Mo1 S4 W1 in Amm2, orthorhombic was studied in rev-vdW-DF2, where its density equals 6.28 g/cm3 and its energy relative to competing phases equals -2 meV atom⁻¹. Al1 N1 in P4<sub>2</sub>/mnm, tetragonal was studied in DFT (LDA), where its E<sub>f</sub> equals -1.7 eV atom⁻¹. In the lab, Al1 N1 (P63mc) shows a formation enthalpy of -76.5 kcal/mol (298 K). Within r²SCANh, W7Sb16O48Te in P1 is found to have a theoretical electronic band gap of 2.5 eV. O5 V2 in P4/n, tetragonal (nonmagnetic calculation) was studied in r²SCAN+U, where its E<sub>f</sub> equals -2.3 eV atom⁻¹. In the lab, O5 V2 (Pmmn) shows a formation enthalpy of -1550 kJ/mol (298 K, Kubaschewski thermochemical tables). Within r²SCAN+rVV10, Cs2 Hg1 Se4 Sn1 in P2/c, monoclinic is found to have a density of 5.17 g/cm3, an energy relative to competing phases of 23 meV atom⁻¹ and a cohesive energy of 2.95 eV atom⁻¹. O6 Sc1 Zr5 in P-6, hexagonal was studied in DFT (r2SCAN), where its cell volume per atom equals 13 Å³/atom. Within DFT (r2SCAN), Sc4P3 in I-43d is found to have a bulk modulus B of 105 GPa. Cr5 N6 in P6<sub>3</sub>/mcm, hexagonal was studied in DFT (r2SCAN), where its largest atom-resolved magnetic moment equals 2.24 μ_B, its magnetic polarization J equals 0.00 T and its energy of the lowest non-ferromagnetic order relative to the ferromagnetic state equals -78 meV per magnetic atom. Within DFT (r2SCAN), a (10-11) slab of Sn1 Zr2 in P-62m, hexagonal is found to have a surface energy γ of 1.6 J/m². Within DFT (r2SCAN), Ti7InAl2B8Sb in P3m1 is found to have an E<sub>f</sub> of -0.8 eV atom⁻¹. Within DFT (r2SCAN), Ba1 Cr1 Cs1 Mn1 N4 in Pbcm, orthorhombic is found to have a bulk modulus B of 53 GPa. A (121) slab of Ba3 O1 Pb1 in Imma, orthorhombic was studied in DFT (r2SCAN) (remark: on (121), N next to Ba, H to Ba and O), where its r2SCAN NH<sub>3</sub>* dissociation barrier equals 0.13 eV and its r2SCAN transition-state energy for NH<sub>3</sub> dissociation equals -0.38 eV. InGaO<sub>3</sub> II was studied in DFT (LDA), where its magnetization M equals 0.0 Bohr magnetons per atom. Within PET-MAD, a (001) slab of Ag1 Ti1 V5 W3 in P4/nmm, tetragonal is found to have a ΔE<sub>ads</sub> of undissociated H<sub>2</sub>O (relaxed and computed with an ML potential) of -0.38 eV. Within DFT (r2SCAN), Mn1 Si1 Ti1 in P-62m, hexagonal is found to have a largest atom-resolved magnetic moment of 3.09 μ_B, a magnetic polarization J of 0.67 T, a magnitude of the spin polarization at the Fermi level of 32 % and an energy of the lowest non-ferromagnetic order relative to the ferromagnetic state of 82 meV per magnetic atom. Pt3 Th1 in Cmcm, orthorhombic was studied in DFT (r2SCAN), where its E<sub>f</sub> equals -1.0 eV atom⁻¹. Ba2 Cl2 Nb7 O8 in I4/mmm, tetragonal was studied in DFT (r2SCAN), where its E<sub>f</sub> equals -2.4 eV atom⁻¹. Within DFT (r2SCAN), Ag3 In1 Pt4 in R-3m, rhombohedral is found to have an E<sub>f</sub> of -0.2 eV atom⁻¹. Within hybrid DFT (HSE06), Bi3 O6 Sr2 in Amm2, orthorhombic is found to have a theoretical electronic band gap of 1.8 eV. Within DFT (r2SCAN), As4 La1 Rh6 in P-6m2, hexagonal is found to have a bulk modulus B of 187 GPa. Within r²SCAN+U, As7 Ba8 Cu4 O32 P1 in Pm, monoclinic is found to have a bulk modulus B of 60 GPa. Al4 Mo1 Re7 in P2/m, monoclinic was studied in DFT (r2SCAN), where its modulus of rigidity equals 146 GPa and its modulus of elasticity equals 370 GPa. Pd6 Sn1 Zr1 in Fm-3m, cubic was studied in DFT (r2SCAN), where its magnetization M equals 0.0 Bohr magnetons per atom. Cd1 Cu2 S4 Si1 in Pc, monoclinic was studied in DFT (r2SCAN), where its modulus of rigidity equals 30 GPa and its modulus of elasticity equals 80 GPa. CO2 in Pa-3 was studied in DD-RSH-CAM, where its theoretical minimum direct energy gap less the fundamental gap with the dielectric-dependent range-separated hybrid DD-RSH-CAM equals 0.00 eV. Rb3LiMgCl6 in R-3c was studied in r²SCAN+rVV10, where its cell volume per atom equals 27 Å³/atom. Within DFT (r2SCAN), Cu1 Ni15 Sb4 in P4/mmm, tetragonal is found to have a modulus of rigidity of 80 GPa and a modulus of elasticity of 210 GPa. Within DFT (r2SCAN), K1 S6 V3 in P-62m, hexagonal is found to have an E<sub>f</sub> of -1.2 eV atom⁻¹. Within DFT-PBEsol, Al1 Y3 in Pm-3m, cubic is found to have a bulk modulus B of 53 GPa. N12 Rb3 Ti8 in P2/m, monoclinic was studied in DFT (r2SCAN), where its density equals 4.56 g/cm3, its cohesive energy equals 5.61 eV atom⁻¹ and its N(E<sub>F</sub>) equals 0.262 per eV per atom. B1 O3 Rh1 in P-62c, hexagonal was studied in DFT (r2SCAN), where its density equals 5.62 g/cm3, its energy relative to competing phases equals 75 meV atom⁻¹ and its cohesive energy equals 5.71 eV atom⁻¹. A (11-20) slab of Li1 Ni1 Sn1 in P6<sub>3</sub>/mmc, hexagonal was studied in DFT (r2SCAN) (remark: on (11−20), next to Ni), where its r2SCAN H<sub>2</sub>* dissociation barrier equals 0.04 eV.